Calculated properties

TlFe(SO4)2 (P-3) was studied in HSE06, where its calculated VBM–CBM gap equals 3.32 eV.
CrLi2O3 (P-1, triclinic) was studied in r2SCAN+U (remark: the magnetic order is undecided), where its largest local moment equals 1.57 μ_B, its net magnetization equals 0.13 T and its energy of the lowest non-ferromagnetic order relative to the ferromagnetic state equals -24 meV per magnetic atom.
Co4ZnO5 (I-4, tetragonal) was studied in r2SCAN+U, where its largest local moment equals 2.45 μ_B, its net magnetization equals 0.00 T and its energy of the lowest non-ferromagnetic order relative to the ferromagnetic state equals -64.5 meV per magnetic atom.
Experiment gives MnNiO3 (rhombohedral, R-3) a band gap of 2.2 eV (nanostructure, UV-visible absorption). Within G0W0 from r2SCAN, ilmenite-type MnNiO3 (start: r²SCAN) is found to have a fundamental gap from single-shot GW on top of r²SCAN of 2.43 eV, a minimum spin-conserving direct band gap (r2SCAN+G0W0) of 2.48 eV, a CBM exchange splitting ΔE_ex (G₀W₀/r²SCAN) of 0.09 eV and a valence band edge spin splitting (G0W0 on r2SCAN) of 0.27 eV.
Within r2SCAN, AlRh2Sc (Fm-3m, cubic) is found to have a bulk modulus K of 180 GPa.
Tl2NiFeCl6 (P4/mmm) was studied in r2SCAN+U+rVV10, where its mean atomic volume equals 23.0 Å³ per atom.
Within r2SCAN, LaC4 (C2/m, monoclinic) is found to have a mean atomic volume of 12.7 Å³ per atom.
Within r2SCAN, MgRuCuGa (F-43m) is found to have a magnetic moment per atom of 0.00 μB/atom.
Na2MnN2 (Ibam) (double counting: following, kelvin: 600) was studied in PBEsol+DMFT at 600 K, paramagnetic, where its charge gap of the paramagnetic DMFT solution equals 0.0 eV, its DMFT quasiparticle mass enhancement m*/m_b equals 1.4, its DMFT electronic specific heat coefficient per formula unit equals 6.3 mJ/(mol K²), its maximum persistent local moment μ_loc (one Cartesian component, paramagnetic DMFT) equals 0.4 μ_B and its largest instantaneous local magnetic moment along one axis from DMFT equals 1.92 μ_B.
A-site-ordered perovskite Cr4Mn3LaO12 was studied in r2SCAN, where its magnetic moment per atom equals 0.00 μB/atom.
AuAsSe (P21/c) was studied in r2SCAN+rVV10, where its calculated E_g (direct) equals 0.88 eV.
Within r2SCAN+U, Rb2NiFeO4 (C2) is found to have a calculated density of 4.39 g cm⁻³ and a signed distance to the hull of all other phases (positive above) of 25 meV atom⁻¹.
Within HSE06, BeMgO2 (I-42d, tetragonal) is found to have a calculated E_g (direct) of 6.52 eV.
CrCs3O4F (I4/mcm, tetragonal) (compare: mixture) was studied in PBE, where its volume per atom (PBE) equals 23.19 Å³ per atom and its GGA-PBE formation energy E_form equals -2.183 eV/atom.
Within r2SCAN, the (100) facet of Re3V (Pm-3n, cubic) is found to have a workfunction of 4.60 eV.
Within r2SCAN, the (01-12) surface of Cu2Al3 (P-3m1) is found to have a surface formation energy of 1.09 J m-2.